r2SCAN+rVV10 run on Cr3FeAl4 in P4/mmm, tetragonal (remark: not the ground state) finished: net magnetic moment = 1.31 μB per atom
r2SCAN run on YMnRuGe2 in I-4m2 finished: net magnetic moment = 0.57 μB per atom
PBEsol run on Mo3Co3Pt2 in Pmm2 finished: net magnetic moment = 0.56 μB per atom
PBEsol run on Pt3Co5Pd2 in P3m1, on the lattice of Fe3Co5Pd2 finished: net magnetic moment = 1.04 μB per atom
PBEsol+SOC run on cerium monosilicide (CeSi) in Pnma, orthorhombic finished: net magnetic moment = 0.23 μB per atom [experiment: saturation moment per atom = 0.875 μB (orthorhombic FeB-type, single crystal)]
HSE06 run on FeCu2Ga in P4/mmm, on the lattice of FeNi2Ga finished: net magnetic moment = 0.66 μB per atom
HSE06 run on Co2Al3 in I4/mmm finished: net magnetic moment = 0.25 μB per atom
PBEsol run on VPt3 in Pm-3m, +3% biaxial strain in the (001) plane, other dimensions held finished: net magnetic moment = 0.31 μB per atom [experiment: unstrained VPt3 (Cu3Au type, Pm-3m): saturation moment per atom = 0.0253 μB (atomically ordered)]
vdW-DF-cx run on KVF2Cl2 in P4/mmm, tetragonal finished: net magnetic moment = 0.33 μB per atom
LDA (VWN) run on MnRh3O8 in R-3m, rhombohedral finished: net magnetic moment = 0.17 μB per atom
PBEsol run on lanthanum chromate(V) (LaCrO4) in I4_1/a, tetragonal, FM finished: net magnetic moment = 0.17 μB per atom
PBEsol run on Ta3FeNi in Cmme, orthorhombic finished: net magnetic moment = 0.29 μB per atom
rMS-RPBEl run on Mn4Ga2GeC in P-3m1, trigonal finished: net magnetic moment = 1.41 μB per atom
r2SCAN+rVV10 run on V2MoSe6 in P-6m2 finished: net magnetic moment = 0.22 μB per atom
PBEsol run on MoIr3Co2 in P-6m2 finished: net magnetic moment = 0.59 μB per atom
PBEsol run on ZrMnO4 in P2_1/c, monoclinic, at p = 6 GPa finished: net magnetic moment = 0.00 μB per atom
r2SCAN run on BaCo6As2 in P4/mmm, tetragonal, under biaxial strain of +2.4% in the (001) plane finished: net magnetic moment = 1.12 μB per atom
LDA run on chromium selenide bromide (CrSeBr) in C2/m, monoclinic, all spins aligned parallel finished: net magnetic moment = 1.00 μB per atom
r2SCAN run on Co3Ga in Fm-3m finished: net magnetic moment = 1.25 μB per atom
revTPSS run on Ca2CoPt3 in R-3m, rhombohedral (remark: not the ground state) finished: net magnetic moment = 0.31 μB per atom
rev-vdW-DF2+U run on Sr2FeTaO6 in P4/mmm, +3% biaxial strain in the (001) plane, other dimensions held finished: net magnetic moment = 0.50 μB per atom
r2SCAN run on Co2Pt4AuCu in P4mm, tetragonal finished: net magnetic moment = 0.66 μB per atom
WC run on Fe5Pt6Co in Cmmm, orthorhombic finished: net magnetic moment = 1.58 μB per atom
r2SCAN run on Cs2FeBrF6 in I4/mmm, spins alternating (101) planes finished: net magnetic moment = 0.00 μB per atom
PBEsol run on Nb2Ir5Mn in Amm2, orthorhombic finished: net magnetic moment = 0.25 μB per atom
AM05 run on CuFe5Se8 in F-43m, cubic (remark: doubtful) finished: net magnetic moment = 0.19 μB per atom
HISS run on nickel(III) oxide (Ni2O3) in Ia-3, cubic finished: net magnetic moment = 0.40 μB per atom
r2SCAN run on Ta4CoFe3 in P4/mmm, tetragonal finished: net magnetic moment = 0.59 μB per atom
r2SCAN run on Ti3Cr5 in Im-3m, cubic, lattice parameters set to V3Cr5 values (remark: doubtful) finished: net magnetic moment = 0.60 μB per atom
r2SCAN+rVV10 run on CsCl-type TiAu, at p = 2.5 GPa (remark: doubtful) finished: net magnetic moment = 0.56 μB per atom
PBEsol run on Ba2IrInO6 in C2/m, monoclinic finished: net magnetic moment = 0.20 μB per atom
LDA run on TaMnCo2 in P4/mmm, tetragonal, 120° spin-spiral state finished: net magnetic moment = 0.00 μB per atom